r2SCAN+D3(BJ)-ATM gives NaNdS2 (space group R-3m) (+1% biaxial strain in the (0001) plane) a magnetization M of 0.8 μB per atom.
GGA-PBEsol gives In2GaAlSb4 (space group P-4m2) (+3% uniaxial strain along [001]) a strain-induced change in total energy of 3.988 meV/atom and a σ (uniaxial, tension positive) of 1.394 GPa.
rigid-ion Morse (force field) predicts that BaSrTi2O6 (space group P4mm) (-1% biaxial strain in the (110) plane) (remark: doubtful) has a strain-induced change in total energy of 2.787 meV/atom and a direction-averaged in-plane stress σip (positive for tension) of -3.637 GPa.
r2SCAN+rVV10 gives Sn2Ge5Pb (space group R3m) (remark: doubtful: it includes the strain energy of another functional's geometry) a ΔEf of 0.2 eV atom⁻¹.
PET-MAD-S 1.6 (machine-learned potential) predicts that barium carbide (space group P6/mmm) has a volume of 12 Å3/atom.
HSE06@PBE predicts that boron nitride (space group P-6m2) has a calculated minimum direct band gap of 5.876 eV. Experiment gives BN (hexagonal (layered), P63/mmc) a smallest direct gap of 6.42 eV (film, 300 K, photocurrent excitation spectroscopy).
GGA-PBE gives copper indium oxide (space group P3m1) (-1.5% biaxial strain in the (0001) plane) a density of states within about 0.2 eV of the Fermi energy of 0.451 states/eV per atom, an average vF of 1.858 10⁵ m/s, a strain-induced change in total energy of 3.525 meV/atom and a direction-averaged in-plane stress σip (positive for tension) of -2.686 GPa.
vdW-DF-cx predicts that AgCuAu2Sn2 (space group Immm) (+2% biaxial strain in the (010) plane) (remark: doubtful: it relaxed to a cell whose proportions differ from the given one's by over 8%) has a density of states within about 0.2 eV of the Fermi energy of 0.336 states/eV per atom, a strain-induced change in total energy of 5.009 meV/atom and a direction-averaged in-plane stress σip (positive for tension) of 2.052 GPa.
GGA-PBEsol predicts that CdCoO3 (space group P4/mmm) (at 8 GPa) has a cell length a of 3.585 Å, a lattice constant c of 3.819 Å, a ρ of 7.421 g/cm³, an average nearest-neighbor distance of 1.964 Å, a minimum first-shell distance around Co of 1.793 Å and a longest Co–neighbour distance in the first coordination sphere of 1.909 Å.
r²SCAN predicts that In5GaP6 (space group P-4m2) has a volume of 25 Å3/atom.
r²SCAN predicts that AuInCo4Se8 (space group F-43m) has a reciprocal of the direction-averaged inverse hole effective mass of 0.494 m_e.
GGA-PBE predicts that Hg2ZnS2Se (space group P3m1) (on the lattice of Cd2ZnS2Se) (remark: doubtful) has a C44 of 16.11 GPa, a Poisson's ratio (Hill) of 0.369, a longitudinal wave velocity of the polycrystalline aggregate of 3.425 km s⁻¹, a shear sound speed (polycrystalline) of 1.561 km s⁻¹ and a Debye temperature derived from elastic moduli of 178.6 K.
GLLB-SC predicts that SiGe (space group C2/m) has a calculated bandgap of 0.9 eV. In experiments on Si0.5Ge0.5 (alloy, amorphous), the optical gap is 1.43 eV (film, hydrogenated a-Si,Ge:H, about 50 at.% Ge, magnetron sputtered, Tauc plot).
SevenNet-0 (machine-learned potential) gives Sr2HfTiO6 (space group P4/mmm) (+2% uniaxial strain along [100]) a strain-induced change in total energy of 3.844 meV/atom and a σ (uniaxial, tension positive) of 4.652 GPa.
MACE-MPA-0 (machine-learned potential) gives HfTa2WC4 (space group R3m) a volume of 11 Å3/atom.
DFT-LDA predicts that GeBiSbSe4 (space group I-4m2) has a volume of 26 Å3/atom.
r²SCAN predicts that InGaO3 (space group R3c) (+1.6% uniaxial strain along [11-20]) has a softest optical mode frequency at q = 0 (negative if unstable) of 137.3 cm⁻¹.
GGA-PBE gives In2AlP3 (space group P3m1) (+2% biaxial strain in the (11-20) plane) a softest optical mode frequency at q = 0 (negative if unstable) of 51.32 cm⁻¹.
MACE-MPA-0 (machine-learned potential) predicts that InCu3S3 (space group R-3) has a volume of 18 Å3/atom.
GGA-PBEsol predicts that a sheet of WTiS3Se has an average nearest-neighbor distance of 2.419 Å, an out-of-plane distance between the outermost atoms of 3.231 Å, a cell length a of 3.227 Å, a cell parameter along the b axis of 5.673 Å and an average Ti-site bond length (6 nearest neighbors) of 2.442 Å.
r²SCAN predicts that ordered InP0.2As0.8 (space group R3m) (remark: doubtful: it includes the strain energy of another functional's geometry) has a ΔEf of -0.4 eV atom⁻¹.
SCAN predicts that HfMoS2Te2 (space group P3m1) (-1.6% biaxial strain in the (0001) plane) has a density of states within about 0.2 eV of the Fermi energy of 0.375 states/eV per atom.
GGA-PBE gives monoclinic copper(II) fluoride (space group P21/c) (remark: not the ground state) a minimum first-shell distance around F of 1.950 Å and a longest F–neighbour distance in the first coordination sphere of 1.960 Å.
GGA-PBE gives Ga6N5P (space group P3m1) (remark: doubtful: it includes the strain energy of another functional's geometry) a ΔEf of -0.3 eV atom⁻¹.
GFN1-xTB (tight binding) gives Zr3PtS8 (space group R-3m) (-3% biaxial strain in the (11-20) plane, other dimensions held) a reciprocal of the direction-averaged inverse hole effective mass of 0.984 m_e.
LAK predicts that Ge3C2S2 (space group P3) (remark: doubtful: it includes the strain energy of another functional's geometry) has a ΔEf of 0.4 eV atom⁻¹.
PET-OMAD-S (machine-learned potential) gives Sn3Ge (space group P-4m2) (-0.8% biaxial strain in the (001) plane) (remark: without LO-TO splitting) a highest optical phonon frequency at Γ of 212 cm⁻¹.
PET-OMat-S (machine-learned potential) gives Y2CuO4 (space group I4/mmm) a volume of 13 Å3/atom.
GGA-PBE predicts that Ti2NbVO8 (space group Pmmm) (remark: doubtful: it includes the strain energy of another functional's geometry) has a ΔEf of -2.8 eV atom⁻¹.
r2SCAN+rVV10 predicts that Ba2ZrSnO6 (space group P4/mmm) has a calculated minimum direct band gap of 4.294 eV. When BaZr0.5Sn0.5O3 (alloy, Pm-3m) is measured, the band gap is 4.2 eV (UV-vis diffuse reflectance at room temperature).
LAK gives GaSn4 (space group Ccce) a calculated bandgap of 0.0 eV.
GGA-PBE predicts that WRh3 (space group P63/mmc) (+2% biaxial strain in the (0001) plane, other dimensions held) (remark: doubtful) has a strain-induced change in total energy of 21.11 meV/atom.